- ScAuSi (P-6m2), (11-20) surface, 6.3 Å film: DFT (r2SCAN) surface energy σ 1.56 J m⁻²
- sederholmite (NiSe), (10-10) face, 6.3 Å thick film: DFT (LDA) workfunction 5.19 eV
- trigonal Mo₂SeTe₃ (P3m1): rev-vdW-DF2 (remark: doubtful) cell length c 13.79 Å
- orthorhombic Si₈CGe₇ (Amm2): MS2 density of states within about 0.4 eV of the Fermi energy 0.036 states/eV per atom
- rhombohedral GaAlO₃ (11-20) surface (R-3), 9.9 Å thick film: DFT (PBEsol) E_vac − E_CBM 4.99 eV
- AlGaTeSe, sheet: DFT (r2SCAN) (remark: doubtful) E_vac − E_CBM 3.39 eV
- Ge2SiN4 (Pm): DFT (PBEsol) calculated widest band gap in the vicinity of the Fermi level 2.908 eV, calculated E_LUMO − E_HOMO 2.908 eV
- monoclinic SnZrF₆ (P2/c), atomically thin sheet, 2-layer slab: PBE0@PBE E_vac − E_CBM 1.47 eV
- trigonal SnSiO₄ (P321): DFT (PBEsol) calculated band gap Eg 2.26 eV
- rhombohedral In₂Ga₂AlAs₅ (11-20) surface (R3m), 4.2 Å thick film: DFT (PBE) E_vac − E_VBM 5.28 eV
- FeSi-type RhSn (001) surface, 10.3 Å thick film: DFT (PBE) workfunction 4.38 eV
- orthorhombic TiCoNi₂Si₂ (Pmc2₁), neutral vacant cobalt site, 24-atom supercell: DFT (LDA) mean radial shift ⟨Δr⟩ of the defect's first neighbours (negative if inward) -0.002 Å, max. displacement of host atoms 0.107 Å
- tetragonal HfZrTi₂N₄ (100) surface (I4/mmm), 8.8 Å thick film: DFT (PBE) workfunction 2.12 eV
- YMn6Sn6 (P6/mmm): TPSS density of states within about 0.4 eV of the Fermi energy 0.534 states/eV per atom, spin polarization ratio near the Fermi energy -20.74 %, highest spin moment of any atom 2.347 μ_B [expt.: ordered moment = 2.26 μB (single crystal, for Mn, 3 K, saturation magnetization per Mn)]
- 4H-Ge, substitutional arsenic impurity (site 1 of 2), 1 out of 32: DFT (PBEsol) lattice constant a 4.037 Å, cell length c 13.13 Å, doped-site bond distance d_avg, averaged over the 4 nearest neighbours 2.522 Å, per-atom volume change ΔV/V0 0.696 %
- tetragonal BaZnPF (P4/nmm), neutral vacant fluorine site, 32-site supercell, all Δμ = 0 relative to the elemental phases: SevenNet-l3i5 (machine-learned potential) E_form 5.15 eV